DFT results

PET-MAD-S 1.6 (machine-learned potential) run on Al2PAsO8 (Cmmm), +3.6% shear strain between [001] and [100] (remark: without LO-TO splitting) finished: highest-frequency Γ mode without LO–TO splitting = 888 cm⁻¹
MACE-MPA-0 (machine-learned potential) run on NaCs4NBr2 (R-3m) (remark: without LO-TO splitting) finished: highest-frequency Γ mode without LO–TO splitting = 125 cm⁻¹
PET-OMat-S (machine-learned potential) run on Ti2Ta2N3 (I4/mmm) (remark: without LO-TO splitting) finished: highest-frequency Γ mode without LO–TO splitting = 664 cm⁻¹
PBEsol run on PbMg3SeTe3 (P3m1) (remark: without LO-TO splitting) finished: highest-frequency Γ mode without LO–TO splitting = 288 cm⁻¹
HSE06 run on MgAg2SiTe4 (I-42m), -3% isotropic strain within the (100) plane (remark: without LO-TO splitting) finished: highest-frequency Γ mode without LO–TO splitting = 365 cm⁻¹
HSE06 run on BaPb3O4 (I4mm) (remark: without LO-TO splitting) finished: highest-frequency Γ mode without LO–TO splitting = 483 cm⁻¹
PBEsol run on CuAl4 (I4/mmm) (remark: without LO-TO splitting) finished: highest-frequency Γ mode without LO–TO splitting = 317 cm⁻¹
PBEsol run on La3TeS2 (P-3m1) (remark: without LO-TO splitting) finished: highest-frequency Γ mode without LO–TO splitting = 265 cm⁻¹
PET-OMAD-S (machine-learned potential) run on Y3Rh2Ag (P4/mmm), +1.5% biaxial strain parallel to (001), zero out-of-plane strain (remark: without LO-TO splitting) finished: highest-frequency Γ mode without LO–TO splitting = 181 cm⁻¹
SevenNet-0 (machine-learned potential) run on Mn2FeAl3 (P4/mmm), under +6.75% shear between [001] and [110] (remark: without LO-TO splitting) finished: highest-frequency Γ mode without LO–TO splitting = 336 cm⁻¹
r2SCAN run on Zr2N (P4_2/mnm) (remark: without LO-TO splitting) finished: highest-frequency Γ mode without LO–TO splitting = 541 cm⁻¹
SG4 run on ZB gallium arsenide, [111] axis strained by +3.6%, remaining dimensions unchanged (remark: without LO-TO splitting) finished: highest-frequency Γ mode without LO–TO splitting = 257 cm⁻¹; vs experiment: unstrained GaAs (F-43m): highest zone-centre phonon = 269.1 cm⁻¹ (polycrystal, 295 K, micro-Raman)
PET-OMat-S (machine-learned potential) run on Zr2TiAu (P4/mmm), +1.6% isotropic strain within the (100) plane (remark: without LO-TO splitting) finished: highest-frequency Γ mode without LO–TO splitting = 230 cm⁻¹
PET-OMAD-S (machine-learned potential) run on BeCd2ZnTe4 (R3m), +3% biaxial strain parallel to (0001), zero out-of-plane strain (remark: without LO-TO splitting) finished: highest-frequency Γ mode without LO–TO splitting = 450 cm⁻¹
BEEF-vdW run on MgSiPBi (I2_12_12_1) (remark: without LO-TO splitting) finished: highest-frequency Γ mode without LO–TO splitting = 394 cm⁻¹
SG4 run on hcp gold (P6_3/mmc) (remark: without LO-TO splitting) finished: highest-frequency Γ mode without LO–TO splitting = 148 cm⁻¹
HSE06 run on TiAg (Pmma), -1.2% isotropic strain within the (010) plane (remark: without LO-TO splitting) finished: highest-frequency Γ mode without LO–TO splitting = 230 cm⁻¹
SevenNet-0+D3(BJ) (machine-learned potential) run on Sn4SiGe3 (Cm), [001] axis strained by +1%, remaining dimensions unchanged (remark: without LO-TO splitting) finished: highest-frequency Γ mode without LO–TO splitting = 317 cm⁻¹
PBEsol run on Ga3BN3As (P3m1) (remark: without LO-TO splitting) finished: highest-frequency Γ mode without LO–TO splitting = 853 cm⁻¹
PBEsol run on ZnSiP2 (Pna21) (remark: without LO-TO splitting) finished: highest-frequency Γ mode without LO–TO splitting = 495 cm⁻¹; vs experiment: ZnSiP2 (I-42d): highest zone-centre phonon = 494 cm⁻¹ (optical phonon spectroscopy)
r2SCAN run on Ta2V2WCr (P4mm) (remark: without LO-TO splitting) finished: highest-frequency Γ mode without LO–TO splitting = 300 cm⁻¹
r2SCAN run on B2 CoFe (Pm-3m) (remark: without LO-TO splitting) finished: highest-frequency Γ mode without LO–TO splitting = 278 cm⁻¹
LDA run on CaAlSnH (P3m1) (remark: without LO-TO splitting) finished: highest-frequency Γ mode without LO–TO splitting = 1319 cm⁻¹
r2SCAN run on Rb4ClBr3 (Pm-3m) (remark: without LO-TO splitting) finished: highest-frequency Γ mode without LO–TO splitting = 100 cm⁻¹
HSE06 run on CoRh2Pt (I-4m2) (remark: doubtful: the result may have an error that comes from the set-up or the analysis; without LO-TO splitting) finished: highest-frequency Γ mode without LO–TO splitting = 241 cm⁻¹
MACE-MPA-0 (machine-learned potential) run on KLiNb2O6 (R3m) (remark: without LO-TO splitting) finished: highest-frequency Γ mode without LO–TO splitting = 866 cm⁻¹
HSE06 run on Ti3AlC (Pm-3m), +1.2% biaxial strain in the (001) plane (remark: without LO-TO splitting) finished: highest-frequency Γ mode without LO–TO splitting = 730 cm⁻¹
r2SCAN run on GeO2 (Pna21), +1% uniaxial strain along [100] (remark: without LO-TO splitting) finished: highest-frequency Γ mode without LO–TO splitting = 949 cm⁻¹; vs experiment: unstrained GeO2 (rutile-type, P42/mnm): highest zone-centre phonon = 873 cm⁻¹ (300 K, micro-Raman spectroscopy)
PBEsol run on SnGe4SSe4 (R3m), -1% uniaxial strain along [0001] (remark: doubtful: it relaxed to a cell whose proportions differ from the given one's by over 8%; without LO-TO splitting) finished: highest-frequency Γ mode without LO–TO splitting = 230 cm⁻¹
rVV10 run on GeClBr (C2/m), at a pressure of 2 GPa (remark: without LO-TO splitting) finished: highest-frequency Γ mode without LO–TO splitting = 217 cm⁻¹
PBEsol run on Ag2Al2Se2TeS (P1), at 6 GPa (remark: without LO-TO splitting) finished: highest-frequency Γ mode without LO–TO splitting = 451 cm⁻¹
MACE-MPA-0 (machine-learned potential) run on KAgSO4 (I-4) (remark: without LO-TO splitting) finished: highest-frequency Γ mode without LO–TO splitting = 1007 cm⁻¹